Calculated properties

Compound  Space group  Case  Theory  Remark  Result  experiment
titanium dichloride  -  nanosheet, lattice parameters set to TiS$_2$ values  DFT-LDA  -  mean density of states in a window of roughly ±0.2 eV centred on E$_F$ 0.854 states/eV per atom  -
wurtzite MgO  P63mc  -  r2SCAN meta-GGA  -  average volume per atom 11.8 Å^3/atom  MgO (Fm-3m): volume = 9.28 Å³/atom (77 K, diffraction)
rhombohedral ordered CdS$_{0.5}$Se$_{0.5}$  R3m  under +5.4% shear between [11$\bar{2}$0] and [0001]  r²SCAN+D4  doubtful: the differences between the cells may be largely numerical noise or rounding  effective mass of electrons 0.12 mₑ  -
rhombohedral ordered In$_{0.5}$Ga$_{0.5}$AlO$_3$  R3  -  GW (G0W0 from PBE)  -  calculated min. direct gap 5.418 eV  -